r2SCAN+SOC run on tetragonal Cs2InBr5 (P4/mmm, no. 123) finished: formation energy = -1.70 eV per atom
hybrid DFT (HSE06) run on triclinic ordered AgInSe1.25S0.75 (P1, no. 1), +2% biaxial strain in (001), no Poisson relaxation finished: calculated band gap = 1.29 eV
OFR2 run on cubic HfPd7 (Fm-3m, no. 225), under 1.5 GPa finished: density of states within about 0.2 eV of the Fermi level = 0.885 states/eV per atom
DFT (LDA) run on monoclinic In3Ga3S2Te4 (Cm, no. 8) finished: calculated smallest direct gap = 0.786 eV
BEEF-vdW run on trigonal uranium(V,VI) oxide (P-31m, no. 162) (remark: doubtful) finished: density of states within about 0.4 eV of the Fermi level = 0.882 states/eV per atom, spin polarisation near the Fermi level = 72.48 %
hybrid DFT (HSE06) run on tetragonal PdCu (P4/mmm, no. 123), using the AuCu cell parameters finished: calculated band gap = 0.00 eV [experimental value: unstrained PdCu (Pm-3m): band gap 0 eV (metallic, no gap)]
hybrid DFT (HSE06) run on CaAu2GeS2Se2 (P21212) finished: calculated band gap = 2.05 eV
DFT-PBEsol run on HfZr2PdNi3P4 (Pm) finished: volume = 14.8 Å³ per atom
r2SCAN0 run on orthorhombic ordered Cd0.2Hg0.8S0.4Se0.6 (Imm2, no. 44) finished: volume = 27.4 Å³ per atom
hybrid DFT (HSE06) run on monoclinic ordered ZnSn0.75Si0.25P2 (C2, no. 5), +2.4% equibiaxial strain in (001) finished: longest distance from Sn to its first shell of neighbours = 2.569 Å, strain normal to the (001) plane = -1.232 %
MACE-MPA-0 (machine-learned potential) run on rhombohedral BaCoC2O6 (R-3m, no. 166) finished: volume = 12.8 Å³ per atom
DFT (r2SCAN) run on Mo2Co2Al (Immm) finished: formation energy = 0.12 eV per atom
DD-PBE0 run on hexagonal La2O3 (P-3m1), +1.2% shear strain between [0001] and [1-100] finished: calculated band gap = 5.69 eV [experimental value: unstrained La2O3 (P-3m1): band gap 5.5 eV]
HISS run on monoclinic Sr2Ni2As2N (C2/m, no. 12), +1% uniaxial strain parallel to [001] finished: density of states within about 0.2 eV of the Fermi level = 0.396 states/eV per atom
DFT (r2SCAN) run on Ba2Y2O5 (P21/c) finished: mean distance to the nearest neighbour = 2.225 Å, lattice constant a = 9.321 Å, lattice constant b = 7.481 Å, lattice constant c = 6.521 Å, β of the conventional cell = 102.4 °, mean distance from the Y site to its 4 nearest neighbours = 2.141 Å
DFT (LDA) run on Fe7Si (I4/mmm) finished: volume = 10.3 Å³ per atom